Calculated properties

At the HISS level, a Sn substitutional on vanadium (Sn$_\text{V}$) in 1T-VS$_2$ in P$\bar{3}$m1 (1 in 9) shows a maximum atom-resolved spin moment of 1.995 μB. According to PBEsol+SOC, the (100) surface of KGdTe4 in P4/nbm (6.7 Å film) has a maximum atom-resolved spin moment of 6.729 μB and a magnitude of the largest atomic orbital magnetic moment of 0.109 μB. At the HSE06 hybrid DFT level, the (11$\bar{2}$0) surface of hexagonal FeCN$_2$ in P6$_3$/mmc (7.6 Å film) (remark: not the ground state) shows a maximum atom-resolved spin moment of 3.535 μB. According to DFT-LDA, trigonal RuAgKF$_6$ in P312 has a maximum atom-resolved spin moment of 1.474 μB. According to HSE06 hybrid DFT, a Co substitutional on Sn (Co$_\text{Sn}$) in rock-salt SnSe (6.25% Co) has a maximum atom-resolved spin moment of 2.523 μB. At the r²SCAN+rVV10 level, cubic FeZn$_{26}$Se$_{27}$ in F$\bar{4}$3m shows a maximum atom-resolved spin moment of 3.438 μB. At the PBEsol+U level, orthorhombic U$_3$O$_8$ in Cmmm shows a maximum atom-resolved spin moment of 0.822 μB. According to DFT (PBEsol), a neutral vacancy on the O sublattice (V$_\text{O}$) (4-fold site) in trigonal Mo$_2$FeCsO$_8$ in P$\bar{3}$ (36-atom cell) (remark: not the ground state) has a maximum atom-resolved spin moment of 3.722 μB. According to BEEF-vdW, tetragonal VGeO$_4$ in I$\bar{4}$ has a maximum atom-resolved spin moment of 0.915 μB. At the r2SCAN meta-GGA level, Cu4Ni2SiGeO10 in Cm shows a maximum atom-resolved spin moment of 1.695 μB and a mixing enthalpy with respect to C2/m Cu$_2$NiSiO$_5$ and C2/m Cu$_2$NiGeO$_5$ of 1.513 meV per atom. According to r2SCAN meta-GGA, rhombohedral Co$_3$FeNbZr in R3m (remark: doubtful) has a maximum atom-resolved spin moment of 2.355 μB. At the vdW-DF-cx level, rhombohedral Mn$_3$ZnO$_7$ in R$\bar{3}$ (remark: not the ground state) shows a maximum atom-resolved spin moment of 2.701 μB. At the r2SCAN meta-GGA level, cubic InCu$_4$Gd in F$\bar{4}$3m (remark: doubtful) shows a maximum atom-resolved spin moment of 6.809 μB. Measurements on it find an ordered moment of 6.9 μB (for Gd, 2 K, hot-neutron powder diffraction). At the r2SCAN meta-GGA level, monoclinic AuCrSe$_4$ in P2/m shows a maximum atom-resolved spin moment of 2.992 μB. According to DFT (PBEsol), rhombohedral ZrV$_2$MgO$_6$ in R3 has a maximum atom-resolved spin moment of 1.564 μB. According to vdW-DF-cx, a neutral vacancy on the O sublattice (V$_\text{O}$) (site 2 of 4) in orthorhombic Ga$_4$Cu$_3$InO$_8$ in Pmm2 (32-atom cell) has a maximum atom-resolved spin moment of 0.000 μB.